Calculated properties

Sc3CrHf3N8 (space group R-3m); PBEsol; unit cell dimension a: 6.228 Å; lattice constant c: 15.35 Å; density ρ: 8.062 g/cm³; mean nearest-neighbor separation: 2.139 Å
Sc6As4TeS (space group C2/m), ε_[001] = -2%, uniaxial; r²SCAN; unit cell dimension a: 6.771 Å; lattice parameter b: 11.74 Å; lattice constant c: 6.592 Å; density ρ: 4.893 g/cm³; mean nearest-neighbor separation: 2.665 Å; minimum first-shell coordination distance d_min of As: 2.659 Å
Sc-Au-Ga compound Sc3Au2Ga4 (space group C2/m); r²SCAN; unit cell dimension a: 10.12 Å; lattice parameter b: 4.374 Å; lattice constant c: 8.159 Å; density ρ: 8.202 g/cm³; mean nearest-neighbor separation: 2.654 Å; β (conventional cell): 115.1 deg
double perovskite Ca2MnWO6; PBEsol; unit cell dimension a: 5.406 Å; lattice parameter b: 5.631 Å; lattice constant c: 9.410 Å; density ρ: 5.855 g/cm³; mean nearest-neighbor separation: 2.026 Å; β (conventional cell): 124.8 deg; vs observed: a = 5.469, b = 5.65 Å (295 K, neutron powder diffraction, on the paper's own axes)
Ti6AuIn (space group Pm-3), at 1.5 GPa; r²SCAN; unit cell dimension a: 5.135 Å; density ρ: 7.345 g/cm³; mean nearest-neighbor separation: 2.596 Å; average Au-site bond length (12 nearest neighbors): 2.857 Å
HgTl2PbBr4 (space group C2/m), -1.5% biaxial strain in the (100) plane; r²SCAN; unit cell dimension a: 14.16 Å; lattice parameter b: 4.463 Å; lattice constant c: 9.315 Å; density ρ: 6.870 g/cm³; mean nearest-neighbor separation: 3.130 Å; minimum first-shell coordination distance d_min of Hg: 3.520 Å
Au-Cu-Zn compound Au4Cu3Zn (space group I4/mmm); PBEsol (remark: doubtful); unit cell dimension a: 4.057 Å
Pd-Cu-Au-In compound Pd6CuAuIn2 (space group P-1), (001) biaxial strain, ε = +0.8%; r²SCAN; unit cell dimension a: 4.763 Å; lattice parameter b: 7.698 Å; lattice constant c: 9.410 Å; density ρ: 11.78 g/cm³; mean nearest-neighbor separation: 2.709 Å; minimum first-shell coordination distance d_min of Cu: 2.664 Å
ordered WSe1.25Te0.75 (space group P3m1), (0001) biaxial strain, ε = +1%; r²SCAN+D3(BJ); unit cell dimension a: 3.418 Å; lattice constant c: 26.82 Å; density ρ: 9.257 g/cm³; mean nearest-neighbor separation: 2.590 Å; minimum first-shell coordination distance d_min of W: 2.546 Å; first-shell W bond distance (max.): 2.710 Å
Zr6Ge2N (space group P-31m), +1% biaxial strain in the (11-20) plane; r²SCAN; unit cell dimension a: 6.287 Å; lattice constant c: 5.497 Å; density ρ: 6.300 g/cm³; mean nearest-neighbor separation: 2.417 Å; minimum first-shell coordination distance d_min of N: 2.352 Å; first-shell N bond distance (max.): 2.355 Å
lead tin magnesium telluride (PbSn2Mg2Te5) (space group I4mm), ε_[110] = +2%, uniaxial; HSE06; unit cell dimension a: 4.482 Å; lattice constant c: 30.82 Å; density ρ: 6.071 g/cm³; mean nearest-neighbor separation: 2.987 Å; minimum first-shell coordination distance d_min of Pb: 3.137 Å; first-shell Pb bond distance (max.): 3.233 Å
Fe-Co-Pt-Ni compound FeCo4Pt6Ni (space group Pmm2); PBEsol; unit cell dimension a: 2.663 Å; lattice parameter b: 5.344 Å; lattice constant c: 10.98 Å; density ρ: 16.16 g/cm³; mean nearest-neighbor separation: 2.619 Å
In2Al6As7Sb (space group P3m1); r²SCAN; unit cell dimension a: 4.111 Å; lattice constant c: 27.26 Å; density ρ: 4.320 g/cm³; mean nearest-neighbor separation: 2.508 Å
Zr-V-Mo-Ir compound Zr4VMo5Ir2 (space group Amm2); r²SCAN; unit cell dimension a: 8.987 Å; lattice parameter b: 5.217 Å; lattice constant c: 8.986 Å; density ρ: 10.09 g/cm³; mean nearest-neighbor separation: 2.712 Å; minimum first-shell coordination distance d_min of Zr: 2.991 Å
strontium tantalum fluoride (SrTaF7) (space group P2_1/m); r²SCAN; unit cell dimension a: 4.869 Å; lattice parameter b: 7.217 Å; lattice constant c: 6.721 Å; density ρ: 5.663 g/cm³; mean nearest-neighbor separation: 2.018 Å; β (conventional cell): 94.23 deg; vs observed: a = 4.875, b = 7.196, c = 6.722 Å (cell quoted from ICSD 417254, on the paper's own axes)
barium calcium zinc phosphide (BaCaZnP2) (space group Cmc2_1); r²SCAN; unit cell dimension a: 4.220 Å; lattice parameter b: 16.86 Å; lattice constant c: 7.001 Å; density ρ: 4.063 g/cm³; mean nearest-neighbor separation: 2.709 Å
tungsten indium oxide (WInO4) (space group Cmmm), ε_[010] = -2%, uniaxial; r²SCAN; unit cell dimension a: 6.768 Å; lattice parameter b: 6.867 Å; lattice constant c: 3.097 Å; density ρ: 8.369 g/cm³; mean nearest-neighbor separation: 1.978 Å; minimum first-shell coordination distance d_min of W: 1.896 Å
ScGeTe4 (space group Cmc21), at 3 GPa; r²SCAN+rVV10; unit cell dimension a: 3.876 Å; lattice parameter b: 15.35 Å; lattice constant c: 11.03 Å; density ρ: 6.360 g/cm³; mean nearest-neighbor separation: 2.727 Å; minimum first-shell coordination distance d_min of Sc: 2.920 Å
Fe-Sn compound FeSn2 (space group Fddd), ferromagnetic (001) planes stacked antiferromagnetically; PBEsol; unit cell dimension a: 5.303 Å; lattice parameter b: 9.360 Å; lattice constant c: 17.64 Å; density ρ: 8.900 g/cm³; mean nearest-neighbor separation: 2.700 Å
Pb2SnSiSb4 (space group I-4), at p = 3 GPa; r²SCAN; unit cell dimension a: 8.223 Å; lattice constant c: 6.375 Å; density ρ: 8.075 g/cm³; mean nearest-neighbor separation: 2.890 Å; minimum first-shell coordination distance d_min of Sb: 2.763 Å; first-shell Sb bond distance (max.): 3.221 Å
zirconium hafnium platinum selenide (Zr2Hf2PtSe10) (space group P3m1), ε_[11-20] = -0.75%, uniaxial; r²SCAN+rVV10; unit cell dimension a: 3.754 Å; lattice constant c: 30.34 Å; density ρ: 6.866 g/cm³; mean nearest-neighbor separation: 2.642 Å; minimum first-shell coordination distance d_min of Se: 2.518 Å; first-shell Se bond distance (max.): 2.690 Å
GeBi6Te10 (space group R-3m), (0001) biaxial strain, ε = -3.6%; r²SCAN+D3(BJ); unit cell dimension a: 4.209 Å; lattice constant c: 108.8 Å; density ρ: 7.766 g/cm³; mean nearest-neighbor separation: 3.034 Å; minimum first-shell coordination distance d_min of Bi: 3.022 Å; first-shell Bi bond distance (max.): 3.242 Å; vs observed: unstrained GeBi6Te10 (trigonal, R-3m): a = 4.351, c = 101.874 Å (92 K), density 7.769 g/cm³ (from X-ray cell)
niobium tungsten selenide (Nb4WSe10) (space group R3m); r²SCAN+rVV10; unit cell dimension a: 3.431 Å; lattice constant c: 96.33 Å; density ρ: 6.822 g/cm³; mean nearest-neighbor separation: 2.586 Å; minimum first-shell coordination distance d_min of W: 2.557 Å; first-shell W bond distance (max.): 2.558 Å
Ti-Ru-Co-Ni compound Ti4RuCo4Ni (space group P4/mmm); PBEsol; unit cell dimension a: 2.996 Å; lattice constant c: 13.81 Å; density ρ: 7.864 g/cm³; mean nearest-neighbor separation: 2.501 Å
Er-Co-Ir compound ErCoIr4 (space group Cmmm), at p = 10 GPa; PBEsol; unit cell dimension a: 5.211 Å; lattice parameter b: 8.472 Å; lattice constant c: 4.178 Å; density ρ: 17.92 g/cm³; mean nearest-neighbor separation: 2.535 Å; average Er-site bond length (18 nearest neighbors): 3.159 Å
tantalum tungsten silicide (TaWSi4) (space group P4/nmm); r²SCAN; unit cell dimension a: 3.238 Å; lattice constant c: 15.97 Å; density ρ: 9.466 g/cm³; mean nearest-neighbor separation: 2.623 Å
barium calcium bismuth bromide (BaCaBiBr) (space group R-3m), ε_[1-100] = -4.5%, uniaxial; r²SCAN; unit cell dimension a: 5.152 Å; lattice constant c: 39.83 Å; density ρ: 4.920 g/cm³; mean nearest-neighbor separation: 3.201 Å; minimum first-shell coordination distance d_min of Bi: 3.155 Å; first-shell Bi bond distance (max.): 3.778 Å
Nb-Mo-Pt compound NbMoPt6 (space group P4/mmm), (001) biaxial strain, ε = -1.5%; PBEsol; unit cell dimension a: 3.880 Å; lattice constant c: 8.006 Å; density ρ: 18.72 g/cm³; mean nearest-neighbor separation: 2.744 Å; minimum first-shell coordination distance d_min of Nb: 2.744 Å; first-shell Nb bond distance (max.): 2.787 Å
Sc-Pt-Au compound Sc3PtAu2 (space group P4/mmm); r²SCAN; unit cell dimension a: 3.356 Å; lattice constant c: 10.02 Å; density ρ: 10.66 g/cm³; mean nearest-neighbor separation: 2.889 Å
CdGa4Sb4S (space group R3m), ε_[11-20] = +0.8%, uniaxial; HSE06; unit cell dimension a: 4.314 Å; lattice constant c: 52.56 Å; density ρ: 5.325 g/cm³; mean nearest-neighbor separation: 2.580 Å; minimum first-shell coordination distance d_min of Ga: 2.319 Å; first-shell Ga bond distance (max.): 2.666 Å
Ta3W2Nb3 (space group Imm2), at 12 GPa; r²SCAN; unit cell dimension a: 3.200 Å; lattice parameter b: 4.571 Å; lattice constant c: 18.12 Å; density ρ: 14.91 g/cm³; mean nearest-neighbor separation: 2.751 Å; minimum first-shell coordination distance d_min of Ta: 2.772 Å
Ga2Ge2Te7 (space group C2/m); PBEsol; unit cell dimension a: 8.013 Å; lattice parameter b: 14.01 Å; lattice constant c: 7.156 Å; density ρ: 4.922 g/cm³; mean nearest-neighbor separation: 2.654 Å; β (conventional cell): 98.45 deg